First-principles data

Within PBEsol, Pt<sub>3</sub>Ni intermetallic (space group No. 123) (+0.8% uniaxial strain along [001]) is found to have a cell volume per atom of 14.0 Å³ per atom.
Mn<sub>2</sub>C (manganese carbide) (space group No. 58) (spins parallel) was studied in r2SCAN (remark: doubtful), where its cell volume per atom equals 10.6 Å³ per atom.
Within r2SCAN, Te2SeSO8 (space group Cm, no. 8) (uniaxial strain ε = -0.5% along [010]) is found to have a cell volume per atom of 15.2 Å³ per atom.
Within r2SCAN, MgHg<sub>2</sub>ZnTe<sub>4</sub> (magnesium mercury zinc telluride) (space group No. 160) (R3m order with 40% unlike pairs) is found to have a cell volume per atom of 33.3 Å³ per atom.
Within PBEsol+D3(BJ), stannite Cu<sub>2</sub>HgSnS<sub>4</sub> (-3% biaxial strain in the (001) plane) is found to have a cell volume per atom of 20.2 Å³ per atom.
BaSr<sub>2</sub>Ca<sub>3</sub> intermetallic (space group No. 123) (-1% biaxial strain in the (100) plane) was studied in r2SCAN, where its cell volume per atom equals 51.1 Å³ per atom.
La<sub>6</sub>O<sub>6</sub>SeS<sub>2</sub> (space group No. 162) was studied in MACE-MPA-0 (machine-learned potential), where its cell volume per atom equals 20.2 Å³ per atom.
Mg3CoAu2 (space group P4/mmm) was studied in LDA, where its cell volume per atom equals 15.4 Å³ per atom.
Mo4SeTe7 (space group P3m1) was studied in rev-vdW-DF2, where its cell volume per atom equals 24.7 Å³ per atom.
Within r2SCAN+D3(BJ), ReWS<sub>3</sub>Se (space group No. 156) is found to have a cell volume per atom of 18.6 Å³ per atom.
Mn3Pd5 (space group P4/mmm) (spins alternating (110) planes) was studied in PBEsol, where its cell volume per atom equals 14.0 Å³ per atom.
Experimentally, C4Cl4S3 (P-1) has a volume of 21.18 Å³/atom (180 K, diffraction). Within LDA, C4Cl4S3 (space group P-1) is found to have a cell volume per atom of 18.1 Å³ per atom.